DFT results

Calculations on HgTl<sub>2</sub>Sb<sub>2</sub>Te<sub>5</sub> (R3m, rhombohedral) with HSE06 yield a calculated least direct gap of 0.46 eV. Calculations on ZnBe<sub>2</sub>N<sub>2</sub> (zinc beryllium nitride) (P6<sub>3</sub>mc, hexagonal) with r2SCANh yield a calculated least direct gap of 3.58 eV and a density of 4.55 g/cm³. With HSE06, we obtain for Li<sub>8</sub>Sb<sub>2</sub>O<sub>9</sub> (C2/m, monoclinic) a calculated least direct gap of 4.51 eV. With HSE06, we obtain for RbCaSb (rubidium calcium antimonide) (P4/nmm, tetragonal) a calculated least direct gap of 2.30 eV. With HSE06, we obtain for Ca2Al2O5 (Pbam) a calculated least direct gap of 5.33 eV. Calculations on RaBaTh<sub>2</sub>O<sub>6</sub> (radium barium thorium oxide) (Imm2, orthorhombic) with HSE06 yield a calculated least direct gap of 4.99 eV, a density of 8.29 g/cm³ and an energy above competing phases of 10 meV/atom. With r²SCAN, we obtain for Na4GeO4 (P-421c) a calculated least direct gap of 3.61 eV. With r2SCAN+U, we obtain for betaII-lithium iron orthosilicate a calculated least direct gap of 3.11 eV. With HSE06, we obtain for In2ThF6 (P-62m) a calculated least direct gap of 3.09 eV, a density of 5.97 g/cm³ and an energy above competing phases of 82 meV/atom. Calculations on LiLuSiO4 (Pbcn) with HSE06 yield a calculated least direct gap of 7.13 eV, a density of 6.50 g/cm³ and an energy above competing phases of 61 meV/atom. With HSE06, we obtain for Sr2SeS (R-3m) a calculated least direct gap of 3.74 eV. Calculations on CdB2O4 (I-4) with HSE06 yield a calculated least direct gap of 6.19 eV. With HSE06, we obtain for sodium yttrium double carbonate (R-3c, rhombohedral) a calculated least direct gap of 6.87 eV. Calculations on Na<sub>2</sub>SnSe<sub>3</sub> (sodium tin selenide) (C2/m, monoclinic) with r²SCAN yield a calculated least direct gap of 1.34 eV. Calculations on alpha-uranyl oxide (P-3m1, trigonal) with HSE06 yield a calculated least direct gap of 3.41 eV and a density of 9.50 g/cm³. Experimentally, it has a density of 8.34 g/cm³ (α, hexagonal, X-ray). Experimentally, UO3 (P21) has a band gap of 2.17 eV (experimental value quoted from Idriss). With HSE06, we obtain for kesterite-type CZGS a calculated least direct gap of 2.00 eV, a density of 4.32 g/cm³ and an energy above competing phases of -19 meV/atom. Experimentally, it has a band gap of 2.11 eV (10 K, optical transmission). Experimentally, Cu2ZnGeS4 (tetragonal) has a density of 4.3561 g/cm³ (from lattice parameters, X-ray).